crystal, space group, system, theory, remark, V/N [A^3/atom], expt.
C, "C2/m, #12", -, mBEEF, -, 6.0, "C (Fd-3m): volume 5.67 Å³/atom (323 K, diffraction)"
Al4Co4Ir2NiPtTi4, "I-42m, #121", -, CHGNet 0.3.0 (machine-learned potential), -, 13.5, -
AlInLi2SSe3, "P1, #1", -, PET-OMAD-S (machine-learned potential), -, 23.4, -
Cd8Ge, I4/mmm, -, r2SCAN+rVV10+SOC, -, 21.0, -
ZnIn2Se4, R3m, -, vdW-DF2, -, 30.1, ZnIn2Se4 (I-4): volume 26.60 Å³/atom (diffraction)
Cu2FeNi4, "C2/m, #12", -, HSE12s, doubtful: it relaxed to a cell whose proportions differ from the given one's by over 8%, 12.6, -
Ca2NiO6Pt, "R-3, #148", -, r2SCAN meta-GGA, -, 10.9, -
LaCrSi, P4/nmm, -, DFT (PBEsol), -, 20.5, -
Ni10AlGaAs2, I4/mmm, -, HSE06 hybrid DFT, -, 11.8, -
Mn4TiV3, "Pmmm, #47", -, PET-OMat-S (machine-learned potential), -, 12.2, -
VGe2, Pnma, -, MACE-MPA-0 (machine-learned potential), -, 15.3, -
Cl5CsFTcTl, "P42mc, #105", -, r2SCAN+SOC, -, 27.3, -
InNiPtRu, "F-43m, #216", -, SOGGA, -, 14.6, -
Na2S2Sr, "P-3m1, #164", -, PET-OMAD-S (machine-learned potential), -, 24.2, -
Mg3S5SeZn3, "P1, #1", -, HSE06 hybrid DFT, -, 21.8, -
Co4Mo2NbTa, "P-4m2, #115", +1% biaxial strain in the (001) plane, PET-OMat-S (machine-learned potential), -, 13.8, -
MoRh3Ti4, "P4/mmm, #123", -, DFT (PBEsol), -, 14.6, -
L12 InPt3, -, +1.6% uniaxial strain along [110], OFR2, -, 16.1, unstrained InPt3 (Pm-3m): volume 15.86 Å³/atom (diffraction)
InSb2Sn, "P4/mmm, #123", -2% biaxial strain in the (001) plane, DFT (PBEsol), -, 26.8, -
SC16 AsGa, -, -, GAM, -, 23.3, AsGa (F-43m): volume 22.59 Å³/atom (diffraction)
CoIrPt2Sc4, "R-3m, #166", -, DFT (PBEsol), -, 16.4, -
BaCsH3, "Pm-3m, #221", -, SevenNet-0 (machine-learned potential), -, 26.6, -
O8SiZr3, "I-42m, #121", -, r2SCAN meta-GGA, -, 10.7, -
MoNbS6W, "P3m1, #156", -1.5% uniaxial strain along [11-20], GFN1-xTB (tight binding), doubtful: it relaxed to a cell whose proportions differ from the given one's by over 8%, 16.6, -